First-principles data

Formula	Space group	System	Functional	Result	lab value
ZrOS	P213	-	GGA-PBE	mass density 4.882 g/cc; mean nearest-neighbour (NN) spacing 2.260 Å; lattice parameter a 5.744 Å; mean bond length between the Zr site and its 3 nearest neighbours 2.096 Å	density = 4.87 g/cm³ (cubic), a = 5.7 Å (cubic)
HfS₈Sn₃	P4̄m2	-	GGA-PBEsol	mass density 5.019 g/cc; mean nearest-neighbour (NN) spacing 2.485 Å; lattice parameter a 4.256 Å; c 14.45 Å; mean bond length between the S site and its 2 nearest neighbours 2.485 Å	-
AlGaIn₂N₄	Ama2	-	GGA-PBE	mass density 5.888 g/cc; mean nearest-neighbour (NN) spacing 1.974 Å; lattice parameter a 6.752 Å; b-axis length 6.767 Å; c 9.440 Å	-
Mg₅S₆Zn	C2/m	-	GGA-PBEsol	mass density 3.067 g/cc; mean nearest-neighbour (NN) spacing 2.563 Å; lattice parameter a 18.92 Å; b-axis length 3.644 Å; c 6.314 Å; angle between the a and c axes of the conventional cell 109.4 deg	-
O₂SnZn	P4mm	-	rev-vdW-DF2	mass density 5.195 g/cc; mean nearest-neighbour (NN) spacing 2.072 Å; lattice parameter a 3.882 Å; c 4.583 Å; mean bond length between the Zn site and its 4 nearest neighbours 2.017 Å	-
Bi2Sr2MgCu2O8	I4/mmm	-	PBE+D3(BJ)	mass density 6.979 g/cc; mean nearest-neighbour (NN) spacing 2.143 Å; lattice parameter a 3.695 Å; c 30.42 Å; mean bond length between the Mg site and its 8 nearest neighbours 2.316 Å	-
CoFe₂O₄ (cobalt ferrite)	Fd3̄m	+0.5% biaxial strain parallel to (001)	GGA-PBEsol	mass density 6.033 g/cc; mean nearest-neighbour (NN) spacing 1.897 Å; d_min(Co–first shell) 1.888 Å; largest Co–ligand distance in the first coordination shell 1.888 Å; perpendicular strain ε_⊥ along the (001) normal -0.720 %	unstrained CoFe2O4 (inverse spinel, Fd-3m): density = 5.29 g/cm³ (298 K, X-ray density)
SnSi2	P3m1	-	GGA-PBE	mass density 3.828 g/cc; mean nearest-neighbour (NN) spacing 2.489 Å; lattice parameter a 4.146 Å; c 10.19 Å; mean bond length between the Sn site and its 4 nearest neighbours 2.585 Å	-
LaNaO₆Sn₂	Imm2	pressurized to 12 GPa	GGA-PBE	mass density 6.657 g/cc; mean nearest-neighbour (NN) spacing 2.091 Å; minimum Sn–neighbor distance d_min 2.034 Å	-
BaCaHf2O6	Fm-3m	-	r²SCAN	mass density 7.420 g/cc; mean nearest-neighbour (NN) spacing 2.237 Å; lattice parameter a 8.264 Å; mean bond length between the Hf site and its 6 nearest neighbours 2.066 Å	-
CsCl-type CaTl	Pm-3m	-	GGA-PBE	mass density 6.820 g/cc; mean nearest-neighbour (NN) spacing 3.381 Å; lattice parameter a 3.904 Å; mean bond length between the Tl site and its 8 nearest neighbours 3.381 Å	a = 3.86 Å (cP2)
HfO₆PbSrZr	F4̄3m	-	GGA-PBEsol	mass density 7.822 g/cc; mean nearest-neighbour (NN) spacing 2.229 Å; lattice parameter a 8.247 Å; mean bond length between the Pb site and its 12 nearest neighbours 2.916 Å	-
Ba2ScBiO6	P4/mmm	-	GGA-PBE	mass density 6.701 g/cc; mean nearest-neighbour (NN) spacing 2.271 Å; lattice parameter a 4.265 Å; c 8.509 Å; mean bond length between the Bi site and its 6 nearest neighbours 2.120 Å	-
PbSb₂Si	R3m	-	rVV10	mass density 5.472 g/cc; mean nearest-neighbour (NN) spacing 2.728 Å; lattice parameter a 4.238 Å; c 28.03 Å; average distance from the Sb site to its first coordination shell 2.688 Å	-
Cu2CdSnO4	P-31m	-	GGA-PBEsol	mass density 6.358 g/cc; mean nearest-neighbour (NN) spacing 1.904 Å; lattice parameter a 5.758 Å; c 11.52 Å	-
Nb2Ge3C5	R3m	-	GGA-PBEsol	mass density 5.986 g/cc; mean nearest-neighbour (NN) spacing 2.007 Å; lattice parameter a 3.263 Å; c 41.85 Å; mean bond length between the Ge site and its 4 nearest neighbours 2.000 Å	-
rutile-type tungsten dioxide	-	-	GGA-PBE	mass density 10.63 g/cc; mean nearest-neighbour (NN) spacing 1.980 Å; lattice parameter a 4.995 Å; c 2.701 Å; mean bond length between the W site and its 6 nearest neighbours 2.032 Å	WO2 (MoO2 type, monoclinic, P21/c): density = 10.82 g/cm³ (X-ray)
Lu₃O₇Ta	C222₁	-	GGA-PBEsol	mass density 9.739 g/cc; mean nearest-neighbour (NN) spacing 2.074 Å; lattice parameter a 7.419 Å; b-axis length 10.30 Å; c 7.296 Å; average distance from the Lu site to its first coordination shell 2.284 Å	-
MoN₃P	Amm2	-	GGA-PBEsol	mass density 4.245 g/cc; mean nearest-neighbour (NN) spacing 1.707 Å; lattice parameter a 2.746 Å; b-axis length 5.319 Å; c 9.049 Å; mean bond length between the Mo site and its 5 nearest neighbours 2.006 Å	-
FeTiO3	R3c	-	GGA-PBE	mass density 4.812 g/cc; mean nearest-neighbour (NN) spacing 1.944 Å; lattice parameter a 5.124 Å; c 13.81 Å; mean bond length between the Fe site and its 6 nearest neighbours 2.091 Å	density = 4.9 g/cm³ (wangdaodeite (LiNbO3 type)), a = 5.123, c = 13.76 Å (powder diffraction)
HfZrO₄ (HZO)	P4̄m2	-	GGA-PBE	mass density 8.087 g/cc; mean nearest-neighbour (NN) spacing 2.073 Å; lattice parameter a 3.609 Å; c 5.262 Å; mean bond length between the Zr site and its 4 nearest neighbours 2.076 Å	-
FeLa₂O₆Sc	P4/mmm	-	GGA-PBE	mass density 6.319 g/cc; mean nearest-neighbour (NN) spacing 2.105 Å; lattice parameter a 3.986 Å; c 7.849 Å; mean bond length between the Fe site and its 6 nearest neighbours 1.951 Å	-
LiAu7O4	C2/m	-	GGA-PBEsol	mass density 12.18 g/cc; mean nearest-neighbour (NN) spacing 1.973 Å; lattice parameter a 6.426 Å; b-axis length 6.624 Å; c 9.292 Å; angle between the a and c axes of the conventional cell 92.28 deg	-
Ge₇Si	P4̄3m	-1% biaxial strain parallel to (110)	GGA-PBEsol	mass density 5.009 g/cc; mean nearest-neighbour (NN) spacing 2.419 Å; d_min(Si–first shell) 2.402 Å; largest Si–ligand distance in the first coordination shell 2.413 Å; perpendicular strain ε_⊥ along the (110) normal 0.508 %	-